compound & symmetry & system & method & remark & result & expt. \\
\hline
NiAu2F8 & C2/m & - & r2SCAN+rVV10 & - & net magnetic moment μ 0.18 μ_B/atom & - \\
Ta3NbRe2 & P4/mmm & - & DFT (PBEsol) & - & average DOS within approximately ±0.2 eV of the Fermi level 0.409 states/eV per atom; Voigt–Reuss–Hill shear modulus 122.7 GPa; isotropic Young's modulus in the Voigt–Reuss–Hill (VRH) scheme 318.1 GPa; second-order elastic constant C11 449.7 GPa; second-order elastic constant C12 177.8 GPa; second-order elastic constant C13 169.1 GPa & - \\
chalcopyrite MgGeP2 & - & uniaxial strain ∥ [001]: +0.8% & HISS & - & computed minimum direct energy gap 2.438 eV & unstrained MgGeP2 (sphalerite, F-43m): band gap 2.0 eV \\
InBiO4 & Cmcm, No. 63 & - & DFT-LDA & - & mean atomic volume 14.8 Å³/atom & - \\
YTl2BiS4 & P2/m & - & hybrid DFT (HSE06) & - & computed bandgap 1.39 eV & - \\
In4NPAs2 & R3m & +2% uniaxial strain along [1-100], other dimensions held & HISS & - & average DOS within approximately ±0.2 eV of the Fermi level 0.032 states/eV per atom; total energy per atom referenced to zero strain 3.298 meV per atom; σ_uniaxial (tensile > 0) 2.142 GPa & - \\
Al2ZrO5 & Cmcm, No. 63 & - & DFT (r2SCAN) & - & lowest zone-center optical phonon frequency (negative if imaginary) -54.96 cm⁻¹; relative permittivity ε_r (electronic contribution, averaged over directions) 3.441; isotropically averaged refractive index n(λ → ∞) 1.855 & - \\
TiTa3C2P2 & P3m1 & - & r2SCAN+SOC & - & mean atomic volume 13.2 Å³/atom & - \\
CdAlGaSe3Te & P1, No. 1 & - & SOGGA & - & mean atomic volume 26.5 Å³/atom & - \\
NbCuNi6 & Cmmm, No. 65 & - & DFT (PBEsol) & - & average DOS within approximately ±0.4 eV of the Fermi level 1.225 states/eV per atom; Voigt–Reuss–Hill shear modulus 81.55 GPa; isotropic Young's modulus in the Voigt–Reuss–Hill (VRH) scheme 217.9 GPa; frequency of the highest optical mode at Γ in the computed cell 278.9 cm⁻¹; NbNi3–CuNi3 mixing energy (I4/mmm endmembers as reference) 43.29 meV per atom; ν_H 0.336 & - \\
Nb2Ga3Pd3 & C222, No. 21 & - & r2SCAN+SOC & - & average DOS within approximately ±0.4 eV of the Fermi level 0.708 states/eV per atom & - \\
HfNb2Au & P4/mmm, No. 123 & - & hybrid DFT (HSE06) & - & bulk elastic modulus 161 GPa & - \\
VCr3W2 & Amm2, No. 38 & - & SevenNet-0 (machine-learned potential) & - & bulk elastic modulus 237 GPa & - \\
CaSiPAs & I2_12_12_1, No. 24 & - & PET-OMAD-S (machine-learned potential) & without LO-TO splitting & highest phonon wavenumber at q = 0 (without LO–TO splitting) 494 cm⁻¹ & - \\
Zr2S2SeTe & P3m1, No. 156 & +1% (0001) biaxial strain & LDA (VWN) & - & average DOS within approximately ±0.2 eV of the Fermi level 0.260 states/eV per atom & - \\
MgAg2SnSe4 & P-42m & -3% uniaxial strain along [001] & MGGAC & - & computed minimum direct energy gap 0.910 eV & - \\
NbIrCo2 & P4/mmm, No. 123 & -0.8% (110) biaxial strain & hybrid DFT (HSE06) & - & mean atomic volume 12.5 Å³/atom & - \\
W2Co & Fmmm, No. 69 & - & DFT (r2SCAN) & without LO-TO splitting & highest phonon wavenumber at q = 0 (without LO–TO splitting) 242 cm⁻¹ & - \\
NbPd3Zn2 & P4/mmm, No. 123 & - & DFT (PBEsol) & - & lowest zone-center optical phonon frequency (negative if imaginary) 87.39 cm⁻¹; phonon-limited in-plane resistivity ρ_ab at 300 K 13.49 micro-ohm cm; phonon-limited electrical resistivity ρ_c at 300 K 13.29 micro-ohm cm; electron-phonon coupling strength λ 0.320; electron mean free path at 300 K 10.92 nm & - \\
Cd3BiClI2 & Pm, No. 6 & - & hybrid DFT (HSE06) & - & formation energy per atom -0.60 eV per atom & - \\
ordered GaTe0.5Se0.5 & R3m, No. 160 & - & r2SCAN+D3(BJ) & - & computed bandgap 0.87 eV & GaTe0.5Se0.5 (alloy, monoclinic, C2/m): band gap 1.8 eV (nanostructure, photoluminescence) \\
InGa3Al2As6 & Pmm2, No. 25 & - & DFT-LDA & - & mean atomic volume 23.1 Å³/atom & - \\
Y2LuAlO & P4/mmm, No. 123 & at p = 5 GPa & hybrid DFT (HSE06) & - & lowest zone-center optical phonon frequency (negative if imaginary) 127.7 cm⁻¹ & - \\
LaSc3InN5 & Imm2, No. 44 & - & DD-r2SCANH+SOC & - & computed bandgap 1.08 eV & - \\
SrPbHf2O6 & Imm2, No. 44 & uniaxial strain ∥ [001]: -1% & DFT (r2SCAN) & - & lowest zone-center optical phonon frequency (negative if imaginary) 32.25 cm⁻¹; relative permittivity ε_r (electronic contribution, averaged over directions) 4.904; isotropically averaged refractive index n(λ → ∞) 2.215 & - \\
Zn5SSe2Te2 & I4mm, No. 107 & - & SCAN & - & average DOS within approximately ±0.2 eV of the Fermi level 0.151 states/eV per atom & - \\
CdAlInO4 & Imma, No. 74 & - & DFT (PBEsol) & - & Voigt–Reuss–Hill shear modulus 59.21 GPa; isotropic Young's modulus in the Voigt–Reuss–Hill (VRH) scheme 157.6 GPa; frequency of the highest optical mode at Γ in the computed cell 647.6 cm⁻¹; CdAl2O4–CdIn2O4 mixing energy (Fd-3m endmembers as reference) 31.70 meV per atom; ν_H 0.331; speed of sound (longitudinal, polycrystalline) 6.124 km/s & - \\
NaLiMgSe2 & P3m1, No. 156 & - & DFT (PBEsol) & - & computed minimum direct energy gap 2.049 eV & - \\
ordered Ta0.5Nb0.5Pd5 & C2/m, No. 12 & - & PET-OMat-S (machine-learned potential) & - & formation energy per atom -0.39 eV per atom & - \\
SiSSe & Cc, No. 9 & - & PBE0 & - & frequency of the highest optical mode at Γ in the computed cell 533.1 cm⁻¹ & - \\
Sc4Se3STe2 & C2, No. 5 & - & PET-MAD-S 1.6+D3(BJ) (machine-learned potential) & - & mean atomic volume 26.0 Å³/atom & - \\
MgHg4S4Se & R3m, No. 160 & +1.6% (0001) biaxial strain & DFT (r2SCAN) & - & mean atomic volume 26.5 Å³/atom & - \\